DFT results

When Sc4Ir7Si6 (space group Im-3m) is calculated with DFT (r2SCAN), the average volume per atom is 15 Å^3/atom. When Ag3TaTe2Se2 (space group Cmm2) is calculated with r2SCAN+rVV10, the average volume per atom is 30 Å^3/atom. When LaCu3Se3 (space group P-31m, #162) is calculated with hybrid DFT (HSE06), the average volume per atom is 22 Å^3/atom. When GeSi7 (space group R3m) is calculated with hybrid DFT (HSE06), the average volume per atom is 20 Å^3/atom. We ran DFT (r2SCAN) on MnRh4In3 (space group P4/mmm, #123) and found that its average volume per atom is 16 Å^3/atom. When CsGaS2-mC16 is calculated with r2SCAN+rVV10, the average volume per atom is 30 Å^3/atom. Experimentally, CsGaS2 (C2/c) has a volume of 30.83 Å³/atom (diffraction). When LaCO (space group C2/m, #12) is calculated with r2SCAN+rVV10, the average volume per atom is 17 Å^3/atom. When CdGe2O5 (space group P-1, #2) is calculated with r2SCAN+rVV10, the average volume per atom is 11 Å^3/atom.